Ni3Pt5Fe2 in C2/m, No. 12, +2% uniaxial strain along [010], other dimensions held by MACE-MPA-0 (machine-learned potential) => total energy per atom referenced to zero strain 4.428 meV atom⁻¹, applied uniaxial stress (σ > 0 for tension) 5.078 GPa
CdPbZr4C2 in P-6m2, No. 187 by MS-B86bl => atomic volume 18.5 Å3/atom
Al4Ga2P3As3 in P3m1, No. 156 by DFT (PBEsol) => lattice parameter a 3.926 angstrom, lattice parameter c 19.39 angstrom, D_calc 3.626 g cm⁻³, mean nearest-neighbor separation 2.397 angstrom
Al6Ga2Ru in P-62m, No. 189 by r²SCAN+rVV10 => atomic volume 15.7 Å3/atom
Cd5ZnS3Se3 in P3m1 by Stillinger-Weber (force field) => C44 33.46 GPa, Poisson's ratio (Voigt–Reuss–Hill average) 0.254, longitudinal sound speed in the polycrystalline material 4.568 km/s, polycrystalline transverse sound velocity 2.625 km/s, Debye temperature from elastic wave velocities 295.6 K
infinite-layer CuSrO2, +1.5% uniaxial strain along [001] by rMS-RPBEl => calculated E_gap 0.00 eV [experimental value: CuSrO2 (Cmcm): optical gap 1.42 eV (roughly, for light polarised along the Cu–O chains, at 300 K, by optical absorption and photoreflectance, on a single crystal)]
CuSnPbSe3 in P2_1/m, No. 11 by DFT-LDA (remark: doubtful: it includes the strain energy of another functional's geometry) => formation energy -0.32 eV/atom
Hf5Fe4Ga in P4/mmm by DFT-LDA => formation energy -0.40 eV/atom
GaW2C in P6_3/mmc, No. 194 by r2SCAN meta-GGA => atomic volume 13.3 Å3/atom
RbCdCl2Br in P4/mmm by DFT (PBEsol) => reciprocal of the direction-averaged inverse hole effective mass 0.496 m₀
Pb4SSeTe2 in C2, No. 5 by TPSS (remark: doubtful: it includes the strain energy of another functional's geometry) => relative energy vs. Pmmm ordering -23.55 meV atom⁻¹
Cs3KRb2O6 in Imm2 by DFT (PBEsol) => atomic volume 23.3 Å3/atom
arsenic in C2/m, No. 12 by r²SCAN+D3(BJ) => D_calc 5.729 g cm⁻³, mean nearest-neighbor separation 2.512 angstrom, lattice parameter a 6.491 angstrom, b-axis lattice constant 3.755 angstrom, lattice parameter c 4.168 angstrom, lattice angle β of the conventional cell 121.2 degrees [experimental value: As (grey, trigonal, R-3m): density 5.73 g/cm³ (298 K)]
Sr2TeI2 in R-3m, No. 166 by HSE06+D3 => calculated E_gap 3.63 eV
Mg3Zn3Se5Te in P3m1 by PET-OMat-S+D3(BJ) (machine-learned potential) => lowest zone-center optical phonon frequency (negative if imaginary) 23.40 cm-1
Ti2Zr4BSb2 in Amm2, No. 38, -1% biaxial strain in the (100) plane by r2SCAN meta-GGA => calculated E_gap 0.00 eV